Calculated properties

compound	symmetry	theory	atomic volume [Å3/atom]	expt.
Sr2PtCo3	R-3m	HSE06	20.3	-
SnGeSi4	P3m1	PBEsol	22.6	-
Bi₂OS₂	Cmc2₁	PET-OMat-S (machine-learned potential)	23.0	-
Ga5P2As2Sb	Imm2	PBEsol	22.7	-
AuLaO₂	R3̄m	MS2	19.1	-
alpha-Hf	-	optB88-vdW	22.1	volume = 22.35 Å³/atom (diffraction)
MgLaPtAu	R3m	revTPSS	21.9	-
BaAu₂Ga₂	I4/mmm	HSE06	23.5	-